First-principles data

formula & symmetry & method & result & expt. \\
\hline
FeSi-type PdGa & - & B3LYP & T$_D$ 264 K & - \\
L10 FePt & P4/mmm & PBE+D3 & length of lattice vector a 2.727 angstrom; unit-cell edge length c 3.638 angstrom & a = 2.722, c = 3.7 Å \\
rock-salt ThN & Fm-3m & B3LYP & length of lattice vector a 5.205 angstrom & a = 5.159 Å (NaCl type, 298 K, melted, up to 1.2% oxygen impurity, Debye-Scherrer X-ray diffraction) \\
CrF$_2$ & P2$_1$/c & r2SCAN+rVV10 & length of lattice vector a 3.563 angstrom; unit-cell parameter b 4.626 angstrom; unit-cell edge length c 5.489 angstrom; unit-cell angle β 122.02 degrees & a = 3.505 Å (diffraction cell quoted from ICSD 31827, on the paper's own axes) \\
TlAgSe2 & P-31m & HSEsol & calculated E$_{gap}$ 0.00 eV & TlAgSe2 (phase not stated): band gap = 0.72 eV \\
α-AlO(OH) & - & BLYP & formation enthalpy -2.37 eV atom⁻¹ & formation enthalpy = -1001.3 kJ/mol (diaspore, 298.15 K) \\
TbInO3 & P63cm & PBE0 & formation enthalpy -2.70 eV atom⁻¹ & - \\
marcasite-type RuP2 & Pnnm & optB86b-vdW & cell volume per atom 14.6 Å³ per atom & volume = 14.42 Å³/atom (diffraction) \\
W5Si3-type Cr$_5$Si$_3$ & - & r2SCAN-L & cell volume per atom 11.8 Å³ per atom & volume = 12.18 Å³/atom (diffraction) \\
spinel ZnCr$_2$S$_4$ & - & B3LYP & cell volume per atom 18.7 Å³ per atom & volume = 17.78 Å³/atom (diffraction) \\
CeB$_6$ & Pm$\bar{3}$m & r2SCAN+D3 & cell volume per atom 9.9 Å³ per atom & volume = 10.14 Å³/atom (298 K, diffraction) \\
PtAs$_2$ & Pa$\bar{3}$ & r2SCAN+D3 & longitudinal elastic wave velocity 5.26 km s⁻¹; transverse sound velocity 3.09 km s⁻¹; T$_D$ 388 K & Debye temperature = 325 K (approximate) \\